trigonal In3PAsSb (P3m1) | PET-MAD-S 1.6 (machine-learned potential) (remark: without LO-TO splitting) | highest phonon wavenumber at q = 0 (without LO–TO splitting) 301 cm^-1
tetragonal Pb3SnS2Te2 (P4/mmm) | r2SCAN meta-GGA | volume per atom 30.6 Å3/atom
monoclinic Sc2GaAlO6 (Cm), -1.5% axial strain along [100] at fixed cross-section | GGA-PBEsol (remark: doubtful) | directionally averaged hole effective mass (harmonic mean) 3.485 m0
tetragonal ordered Hf0.5Zr0.5O2 (P-4m2), ε_biax = -1% in the (001) plane | GGA-PBEsol | lattice parameter a 3.534 Å | cell length c 5.177 Å | volumetric mass density 8.572 g cm⁻³ | mean nearest-neighbour distance 2.057 Å | shortest Hf–neighbor distance in the first coordination shell 2.052 Å | longest Hf bond length in the first coordination shell 2.052 Å
tetragonal HfTiZr2O8 (I-42m) | r2SCAN meta-GGA | lowest optical phonon frequency at Γ (imaginary shown as negative) 105.2 cm^-1 | direction-averaged optical dielectric constant 5.159 | n_∞ (orientational average) 2.271 | birefringence Δn (n_e − n_o) -0.143
tetragonal BeHgZn2Te4 (I-42m) | PET-OMat-S+D3(BJ) (machine-learned potential) | formation energy per atom -0.27 eV/atom
WMoSe4 (Pmma) | PBE+D3(BJ) | calculated direct band gap 1.061 eV; vs experiment: WMoSe4 (alloy, P63/mmc): smallest direct gap 1.6 eV (80 K, reflectance)
monoclinic Mg2GeSiN4 (Pc) | GGA-PBEsol | volume per atom 11.2 Å3/atom
Mo2ReS6, sheet | MACE-MPA-0 (machine-learned potential) | formation energy per atom -0.71 eV/atom
hexagonal GaN (P6_3/mmc) | GGA-PBE | energy relative to wurtzite 607.9 meV atom⁻¹
hexagonal ZrSiC2 (P6_3mc) | GGA-PBE | formation energy per atom -0.03 eV/atom
orthorhombic MnCoIr (Imma) | GGA-PBEsol (remark: not the ground state) | volumetric mass density 12.61 g cm⁻³ | mean nearest-neighbour distance 2.502 Å | lattice parameter a 4.626 Å | unit-cell edge length b 5.086 Å | cell length c 6.853 Å | ⟨d⟩ from the Mn site to its 16 NNs 2.878 Å
monoclinic ScGa2BP4 (Pm), at 8 GPa | DFT-LDA | electron effective mass 0.47 m0
trigonal Sr2GeMnO6 (P-3m1), at 6 GPa | GGA-PBE (remark: not the ground state) | net magnetization 0.30 μ_B/atom
trigonal InY2AlN4 (P3m1) | GGA-PBEsol | volume per atom 15.4 Å3/atom
rhombohedral Ba2LaSbO6 (R-3), ε_biax = -1% in the (0001) plane | GGA-PBE | lattice parameter a 6.123 Å | cell length c 15.11 Å | volumetric mass density 6.408 g cm⁻³ | mean nearest-neighbour distance 2.202 Å | shortest Ba–neighbor distance in the first coordination shell 2.750 Å | longest Ba bond length in the first coordination shell 2.750 Å
tetragonal CaYScO4 (I4mm) | mBJ | electron effective mass 0.82 m0
Zr3VC4 (Pm-3m), on the lattice of Zr3TaC4 | DFT-LDA | N(E) within ~0.2 eV of E_F 0.355 states/eV per atom | maximum spin magnetic moment on a single atom 0.000 μ_B
FeSi-type MnSi, ε_biax = -1.5% in the (001) plane | DFT-LDA | N(E) within ~0.2 eV of E_F 0.951 states/eV per atom | spin polarisation near the Fermi level -12.02 % | maximum spin magnetic moment on a single atom 0.654 μ_B; vs experiment: unstrained MnSi (B20, P213): ordered moment 0.4 μB (for Mn, approximate, helical ordered state)
TaNb3P4 (C2), +0.75% uniaxial strain along [100] | PET-OMAD-S (machine-learned potential) | total energy per atom referenced to zero strain 0.859 meV atom⁻¹ | uniaxial stress (tension positive) 2.441 GPa
trigonal BVC2 (P3m1) | GGA-PBEsol | calculated energy gap 0.00 eV
α-MoSi2, at 16 GPa | GGA-PBEsol | lattice parameter a 3.117 Å | cell length c 7.678 Å | volumetric mass density 6.772 g cm⁻³ | mean nearest-neighbour distance 2.546 Å | shortest Mo–neighbor distance in the first coordination shell 2.546 Å | longest Mo bond length in the first coordination shell 2.565 Å; vs experiment: MoSi2 (C11b, I4/mmm) at ambient pressure: a = 3.19, c = 7.83 Å; MoSi2 (tetragonal, I4/mmm) at ambient pressure: density 6.24 g/cm³ (theoretical density)
LiInO2 (P4/mmm) | GGA-PBEsol | volume per atom 10.4 Å3/atom
4H-SiC, ε_biax = +0.8% in the (0001) plane | GGA-PBE | calculated energy gap 2.24 eV; vs experiment: unstrained SiC (4H polytype, P63mc): band gap 3.26 eV